Calculated properties

Ag₂BaSe₄Si (space group I4̄2m), under biaxial strain of +1.5% in the (001) plane
functional: HSE06 hybrid DFT
V/N: 26.8 Å3/atom

L12 Ir₃Ti, under biaxial strain of +1% in the (111) plane
functional: MS2
DOS within ~0.2 eV of E_F: 0.666 states/eV per atom
avg. Fermi velocity v_F: 4.743 10⁵ m/s
E_strain: 6.770 meV/atom
half-trace of the in-plane stress tensor (compression negative): 7.335 GPa

AlIrF6 (space group R-3)
functional: DFT (PBEsol)
bulk modulus B_0: 49 GPa

STeW (space group R3m), at a pressure of 1 GPa
functional: rev-vdW-DF2
relative volume change: -2.089 %

Br₆CdInV (space group P312)
functional: r2SCAN meta-GGA
DOS within ~0.2 eV of E_F: 0.458 states/eV per atom
spin polarisation in the vicinity of the Fermi level: 58.49 %
maximum local spin moment: 2.359 μ_B

NiAlPSe (space group R3m)
functional: r2SCAN meta-GGA
mass density: 4.166 g cm⁻³
avg. NN distance r_NN: 2.272 Å
a-axis length: 3.853 Å
lattice constant c: 18.20 Å
Ni-site bond length averaged over the 4 nearest neighbours: 2.289 Å

GaIn₃S₂Se₂ (space group R3m), +2% biaxial (0001) strain at constant perpendicular cell length
functional: r2SCAN+D3(BJ)
remark: without LO-TO splitting
highest Γ-point phonon frequency: 278 1/cm

CoEuGe₃ (space group I4mm)
functional: r2SCAN meta-GGA
frequency of the lowest Γ-point optical mode (negative values denote imaginary frequencies): 94.56 1/cm

HgNa₂SSe₃Sn (space group P1)
functional: r2SCAN meta-GGA
formation enthalpy: -0.77 eV per atom

iron(III) tantalate (FeTaO₄) (space group I4̄m2), -3.6% biaxial (001) strain at constant perpendicular cell length
functional: DFT (PBEsol)
magnetic moment: 0.00 μB per atom

Mg₄O₅Zn (space group R3̄m), under biaxial strain of +1.6% in the (0001) plane
functional: rigid-ion Morse (force field)
E_strain: 5.116 meV/atom
half-trace of the in-plane stress tensor (compression negative): 5.289 GPa

Mo3Co3Al2 (space group R32), at 4 GPa
functional: r2SCAN+rVV10
V/N: 12.9 Å3/atom

AsLa₂NbO₈ (space group I4̄m2), under biaxial strain of -1% in the (100) plane
functional: MACE-MPA-0 (machine-learned potential)
E_strain: 2.651 meV/atom
half-trace of the in-plane stress tensor (compression negative): -2.676 GPa

monochlorosilane (SiH₃Cl) (space group Cmc2₁), at a pressure of 4 GPa
functional: rVV10
V/N: 12.5 Å3/atom

Mg₄N₆NbTa (space group Cm)
functional: r2SCAN meta-GGA
static dielectric constant: 9.8

BaCu2BP (space group I4mm), on the lattice of BaIr2BP
functional: DFT (PBEsol)
ρ_ph(300 K) in the ab plane: 46.42 uOhm cm
e-ph resistivity at room temperature (I ∥ c): 132.5 uOhm cm
electron-phonon coupling strength λ: 0.776
average distance an electron travels between collisions at room temperature: 2.972 nm

BiYZr (space group P4/nmm)
functional: HSE06 hybrid DFT
formation enthalpy: -0.73 eV per atom

LiVCoAl (space group F-43m)
functional: B1WC
theoretical energy gap: 0.99 eV

Cd₄Te₅Zn (space group R3m)
functional: AM05
V/N: 33.6 Å3/atom

GeO₇Sc₂Si (space group Cm)
functional: optB86b-vdW
remark: doubtful: it includes the strain energy of another functional's geometry
formation enthalpy: -3.05 eV per atom

BaSi₄Sr (space group F4̄3m)
functional: MACE-MPA-0 (machine-learned potential)
formation enthalpy: -0.16 eV per atom

Sn4PbSi3 (space group R3m)
functional: DFT (PBEsol)
bulk modulus B_0: 49 GPa

Cr₃MoNb₂ (space group R3̄m)
functional: SevenNet-0 (machine-learned potential)
formation enthalpy: -0.13 eV per atom

HfNbCr4 (space group F-43m)
functional: MACE-MPA-0 (machine-learned potential)
polycrystalline P-wave velocity: 5.677 km/s
transverse elastic wave velocity in the polycrystal: 2.754 km/s
Debye temperature from elastic constants: 377.3 K

CuGa3Bi2Se2 (space group P-4m2)
functional: PET-OMat-S (machine-learned potential)
C44: 28.10 GPa
Hill-averaged Poisson ratio: 0.293
polycrystalline P-wave velocity: 3.351 km/s
transverse elastic wave velocity in the polycrystal: 1.813 km/s
Debye temperature from elastic constants: 198.4 K

NiOZr₃ (space group Cmcm), under biaxial strain of +1% in the (001) plane
functional: DFT-LDA
DOS within ~0.2 eV of E_F: 0.723 states/eV per atom

AgCd₂Fe (space group P4/mmm), +3% biaxial (001) strain at constant perpendicular cell length
functional: r2SCAN meta-GGA
frequency of the lowest Γ-point optical mode (negative values denote imaginary frequencies): 63.09 1/cm

Ga₄In₂PSb₅ (space group P3m1)
functional: r2SCAN+SOC
theoretical energy gap: 0.00 eV

AsCuNaO₄ (space group I4̄)
functional: PBEsol+U
theoretical energy gap: 2.01 eV

GeSi (space group P3̄m1), under biaxial strain of +0.75% in the (0001) plane
functional: LDA (VWN)
theoretical energy gap: 0.00 eV
lab value: Si0.5Ge0.5 (alloy, amorphous): optical gap 1.43 eV (film, hydrogenated a-Si,Ge:H, about 50 at.% Ge, magnetron sputtered, Tauc plot)

AcCuO₆Te (space group P312)
functional: mBEEF
V/N: 13.9 Å3/atom

NiWO4 (space group P2/c), +1.5% biaxial strain in the (010) plane
functional: HSE06 hybrid DFT
remark: not the ground state
V/N: 10.9 Å3/atom
lab value: unstrained NiWO4 (P2/c): volume 10.65 Å³/atom (diffraction)